First-principles data

r2SCAN+rVV10 run on rhombohedral Al4C3 finished: volume = 11.4 Å³ per atom [experiment: volume 11.42 Å³/atom (diffraction)]
LAK run on Ca6O7SV (space group F-43m) (remark: doubtful: the average over energy may be far from the value at the Fermi level itself, and can even change the other way) finished: density of states within about 0.4 eV of the Fermi level = 0.274 states/eV per atom
rMS-RPBEl run on C17H10N5O8S4 (space group P-1) (remark: doubtful) finished: hole mass (harmonic mean over directions) = 2.938 m_e
r2SCAN meta-GGA run on argyrodite-type ClLi6PSe5 finished: mean electron mass = 0.33 electron masses